Computed values

Formula & Symmetry & Method & Remark & Result & experiment \\
\hline
C$_5$H$_4$N$_2$O$_2$ & Pnma, orthorhombic & r²SCAN+rVV10 & - & V/N 9.6 Å3/atom & volume 10.10 Å³/atom (150 K, diffraction) \\
CsPbPdCl6 & C2 & r²SCAN+rVV10 & - & ΔH$_f$ -1.25 eV per atom & - \\
LaRh$_2$Bi$_2$ & P2$_1$/m, monoclinic & r2SCAN & elastically unstable & stiffness matrix element C$_{11}$ 131 GPa; stiffness matrix element C$_{12}$ 76.1 GPa; stiffness matrix element C$_{13}$ 89.8 GPa; stiffness matrix element C$_{22}$ 109 GPa; stiffness matrix element C$_{23}$ 80.1 GPa; stiffness matrix element C$_{33}$ 129 GPa & - \\
C$_{16}$H$_{12}$CdN$_{10}$O$_6$ & P-1, triclinic & r²SCAN+rVV10 & - & K/G 2.53; longitudinal wave velocity 3.65 km/s; transverse wave speed c$_T$ 1.85 km/s; average sound speed v$_{avg}$ 2.08 km/s; Θ$_D$ 282 K; minimum lattice contribution to the thermal conductivity 0.85 W m-1 K-1 & - \\
K$_3$Np$_2$O$_5$F$_2$ & I4/mmm, tetragonal & r2SCAN & - & net magnetic moment μ 0.42 μ_B/atom & - \\
Li$_4$Cu$_3$AcF$_{12}$ & Im-3, cubic & r2SCAN & - & V/N 10.6 Å3/atom & - \\
Sr$_3$Zn$_3$Al$_2$ & Cmcm, orthorhombic & r2SCAN & - & orbital-resolved DOS at E$_F$ for Sr 4d (eV⁻¹ per Sr atom) 0.60; orbital-resolved DOS at E$_F$ for Zn 3d (eV⁻¹ per Zn atom) 0.008; orbital-resolved DOS at E$_F$ for Al 3p (eV⁻¹ per Al atom) 0.58 & - \\
CuMn$_2$GeS$_4$ & I-42m, tetragonal & r2SCAN & - & net magnetic moment μ 1.13 μ_B/atom & - \\
NaPbYF6 & P42nm & r²SCAN shifted to the HSE06 gap with spin–orbit coupling & - & RI (long-wavelength limit) 1.54; optical dielectric constant 2.38; real refractive index (589 nm) 1.56; long-wavelength Δn 0.033; birefringence Δn at 589 nm 0.034; constringence 43 & - \\
Mg$_3$Rh$_2$CuIn$_3$ & P-62m, hexagonal & r2SCAN & - & stiffness matrix element C$_{11}$ 161 GPa; stiffness matrix element C$_{12}$ 79.7 GPa; stiffness matrix element C$_{13}$ 64.5 GPa; stiffness matrix element C$_{33}$ 108 GPa; stiffness matrix element C$_{44}$ 38.5 GPa & - \\
CaCu$_5$Ga$_7$ & Imm2, orthorhombic & r2SCAN & - & first-neighbor distance r(Cu–Ga) 2.49 Å; Cu–Cu nearest-neighbor distance 2.55 Å; Ga–Ga nearest-neighbor distance 2.59 Å; first-neighbor distance r(Ca–Ga) 2.96 Å & - \\
Zr(BH4)4 & P-43m & r²SCAN+rVV10 & - & bandgap pressure coefficient α$_P$ -218 meV/GPa; theoretical dE_g/d ln V 1.77 eV; theoretical direct-gap volume deformation potential a$_V$ 2.14 eV; bulk modulus (K) 8.1 GPa & - \\
potassium stannate (K$_2$SnO$_3$) & Pnma, orthorhombic & r2SCAN & - & shear modulus 24.5 GPa; Young modulus 63.6 GPa; Poisson's coefficient ν 0.30; density ρ 3.88 g/cm³; bulk modulus (K) 50.5 GPa; universal anisotropy 1.5 & density 3.83 g/cm³ (X-ray density, X-ray diffraction) \\
LiNb3Cl8 & Cmce & r2SCAN & - & average Bader volume per Li atom 3.7 Å3; average Bader volume per Nb atom 13.8 Å3; average Bader volume per Cl atom 29.6 Å3 & - \\
Tb$_6$Br$_7$ & C2/m, monoclinic & r²SCAN+rVV10 & - & bulk modulus 31 GPa & - \\
La2Cu4GaSn3 & P-4m2 & r2SCAN & - & electron occupation of the 5d subshell per lanthanum atom 2.3; occupied La 5d band centre relative to E$_F$ -2.25 eV; electron occupation of the 4f subshell per lanthanum atom 0.2; occupied La 4f band centre relative to E$_F$ -1.64 eV; electron occupation of the 3d subshell per copper atom 9.7; occupied Cu 3d band centre relative to E$_F$ -3.28 eV & - \\
MnH2Te2 & C2/m & r²SCAN+rVV10 & - & plasma frequency 2.80 eV; root-mean-square Fermi velocity 5.51 ×10⁵ m/s; bulk resistivity × electron mean free path 38.6 ×10⁻¹⁶ Ω m²; plasma frequency along the direction where it is lowest 0.22 eV; Drude plasma energy (maximum over directions) 3.44 eV; figure of merit ρλ along the optimal transport axis 25.6 ×10⁻¹⁶ Ω m² & - \\
Ca3AsBr3 & Pm-3m & r²SCAN+rVV10 & - & quadrupole asymmetry parameter for bromine 0.00; Br quadrupolar coupling magnitude 80.1 MHz; position of the highest-frequency peak in the bromine NQR spectrum 40.1 MHz & - \\
Y3Au2Zn & P4/mmm & r2SCAN & - & bulk modulus 83 GPa & - \\
Li$_4$Sr$_3$P$_4$ & Immm, orthorhombic & r2SCAN & - & main component V$_{zz}$ of the EFG tensor at Li 0.073 ×10²¹ V/m²; quadrupole asymmetry parameter for lithium 0.63; Li quadrupolar coupling magnitude 0.071 MHz; position of the highest-frequency peak in the lithium NQR spectrum 0.038 MHz & - \\
Hf$_2$Nb$_2$Au & I4/mmm, tetragonal & r2SCAN & - & g(E$_F$) 0.74 per eV per atom & - \\
Am$_3$SbTe$_2$ & Immm, orthorhombic & HSE06 & - & theoretical bandgap energy 0.00 eV & - \\
FeCo6Ge & P-6m2 & r2SCAN & - & relative change in magnetic moment per unit volumetric strain, (dM/M)/(dV/V) 0.69; bulk modulus (K) 194 GPa & - \\
LaAu4Si2 & Cmmm & r2SCAN & - & plasma frequency 5.32 eV; root-mean-square Fermi velocity 8.33 ×10⁵ m/s; bulk resistivity × electron mean free path 15.2 ×10⁻¹⁶ Ω m²; plasma frequency along the direction where it is lowest 5.10 eV; Drude plasma energy (maximum over directions) 5.44 eV; figure of merit ρλ along the optimal transport axis 14.9 ×10⁻¹⁶ Ω m² & - \\
TbNi4Si & Cmmm & r2SCAN & - & L* value 82; a* value 0.00; CIELAB yellow-blue coordinate b* 6; chroma in the CIE L*a*b* colour space 6 & - \\
Ta$_2$Al$_4$C$_5$ & R-3m, rhombohedral & r2SCAN & - & free-carrier plasma energy without interband screening 2.98 eV; minimum Drude plasma frequency over polarization directions 0.97 eV; lowest plasmon frequency 1.53 eV; optical transparency window width ΔE above the plasmon 0.00 eV; solar-weighted absorptance of an optically thick sample 59 %; luminous transmittance of a 10 nm thick film 46 % & - \\
C10H16N6O4S & P-1 & r²SCAN+rVV10 shifted to the HSE06 gap & - & direct optical absorption onset E$_{onset}$ at 1 μm⁻¹ 5.04 eV; theoretical excess of the optical onset over the energy gap 0.07 eV; direct optical absorption onset E$_{onset}$ at 10 μm⁻¹ 5.15 eV; absorption coefficient at 589 nm from direct transitions 0.00 per μm; η$_{max}$ of an ideal 0.5 μm thick solar cell (direct transitions only) 0.0 % & - \\
Y$_4$SiTeSe$_2$ & P2/m, monoclinic & r²SCAN+rVV10 & - & (ρλ)_max (worst transport axis) 33.5 ×10⁻¹⁶ Ω m² & - \\
ZrMn$_3$Pd$_{12}$ & P4/mmm, tetragonal & r2SCAN & - & theoretical bandgap energy 0.00 eV & - \\
Y$_2$Ru$_3$Ge & R-3m, rhombohedral & r2SCAN & - & ΔH$_f$ -0.48 eV per atom & - \\
C$_9$H$_{16}$O$_5$S & P2$_1$, monoclinic & r²SCAN+rVV10 & - & stiffness matrix element C$_{44}$ 12.7 GPa; stiffness matrix element C$_{55}$ 5.4 GPa; stiffness matrix element C$_{66}$ 8.5 GPa; stiffness matrix element C$_{15}$ 1.6 GPa; stiffness matrix element C$_{25}$ -0.8 GPa; stiffness matrix element C$_{35}$ 1.0 GPa & - \\
SrPd5Au7 & Imm2 & r2SCAN & - & free-carrier plasma energy without interband screening 4.34 eV; minimum Drude plasma frequency over polarization directions 4.14 eV; localised surface plasmon Q factor (−ε$_1$/ε$_2$) for 633 nm light 0.35; solar-weighted absorptance of an optically thick sample 37 %; luminous transmittance of a 10 nm thick film 32 %; spectral width of the hyperbolic regime 0.00 eV & - \\